DFT results

We ran rev-vdW-DF2 on SeSO4Cl2 (space group P1) and found that its magnetic moment is 0.00 Bohr magnetons per atom.

We ran r²SCAN+U+rVV10 on tetragonal CoO4V (space group I41md) and found that its V/N is 9.1 Å3/atom.

We ran PBE on tetragonal O6Si2V (space group P42/mnm) and found that its calculated band gap E_g is 0.58 eV.

When NH4FeBr3 (space group P1) is calculated with r²SCAN+rVV10, the site magnetic moment (max.) is 3.59 μ_B.

When tetragonal ClSZr (space group I-4m2) is calculated with r2SCAN, the E_f is -1.89 eV/atom.

When tetragonal P2Se6Th (space group P42/m) is calculated with HSE06, the calculated band gap E_g is 2.56 eV.

When TiNiH (space group P4/mmm) is calculated with r2SCAN, the E_f is -0.36 eV/atom.

When monoclinic InK4LiSn3 (space group Cc) is calculated with PBE, the V/N is 38.0 Å3/atom.

We ran vdW-DF3-opt2 on tetragonal LiOSc (space group P4/nmm) and found that its E_f is -2.09 eV/atom.

When tetragonal CdF4V (space group I41md) is calculated with HSE06, the calculated E_g (direct) is 1.36 eV.

When tetragonal BaFeSi (space group P4/nmm) (non-spin-polarized) is calculated with r²SCAN+rVV10, the V/N is 26.9 Å3/atom.

When orthorhombic Pt4RhSi3Y2 (space group Ibam) is calculated with r2SCAN, the magnetic moment is 0.00 Bohr magnetons per atom.

When LiNi3FeO5 (space group Cm) is calculated with r²SCAN+U, the E_f is -1.51 eV/atom.

We ran HSE06 on Ra2TiTaO6 (space group Fm-3m) and found that its magnetic moment is 0.00 Bohr magnetons per atom.

We ran r²SCAN+rVV10 on orthorhombic europium diselenide (space group Fddd) and found that its calculated band gap E_g is 0.00 eV.

When tetragonal calcium thioaluminate (space group I-4) is calculated with r2SCAN, the E_f is -1.60 eV/atom.

When monoclinic LiNa2Ni3O8 (space group Pm) is calculated with r²SCAN+U, the D_calc is 3.97 g/cm3 and the E_hull (compound itself excluded from the hull) is 81 meV per atom.

When monoclinic F2O11Te4 (space group C2) is calculated with r²SCAN, quasi-harmonic to first order, the r2SCAN-calculated average linear thermal expansivity at room temperature is 7.4 ×10⁻⁶ K⁻¹, the average linear thermal expansion coefficient from 300 to 1000 K calculated with r2SCAN is 9.3 ×10⁻⁶ K⁻¹, the Grüneisen γ (300 K, r²SCAN) is 0.91 and the r2SCAN thermal pressure coefficient at room temperature is 2.37 MPa/K.

When orthorhombic lead metasilicate (space group Pbcm) is calculated with r²SCAN+rVV10, the D_calc is 7.10 g/cm3, the E_hull (compound itself excluded from the hull) is 82 meV per atom and the atomization energy per atom is 5.62 eV/atom. Experiment gives PbSiO3 (phase not stated) a density of 6.49 g/cm³ (298 K).

When tetragonal CuFe (space group P4/mmm) is calculated with r2SCAN, the E_f is 0.13 eV/atom. In the lab, CuFe (alloy, Fm-3m) shows a formation enthalpy of 25.99 kJ/mol (DSC heat of decomposition into Fe and Cu).

When tetragonal PReTcV (space group I-4) is calculated with PBEsol, Reuss's bound at 300 K, the Reuss-averaged bulk modulus at room temperature (PBEsol) is 285.4 GPa.

When tetragonal gallium tantalate (space group I41md) is calculated with r2SCAN, the D_calc is 8.03 g/cm3, the E_hull (compound itself excluded from the hull) is 40 meV per atom and the atomization energy per atom is 6.34 eV/atom.

When orthorhombic BaNi2Sn2 (space group Cmcm) is calculated with r2SCAN, the D_calc is 6.99 g/cm3, the E_hull (compound itself excluded from the hull) is 36 meV per atom, the atomization energy per atom is 3.98 eV/atom and the N(E_F) is 0.45 per eV per atom.

When tetragonal AlCaLaO4 (space group I4mm) is calculated with HSE06, the magnetic moment is 0.00 Bohr magnetons per atom.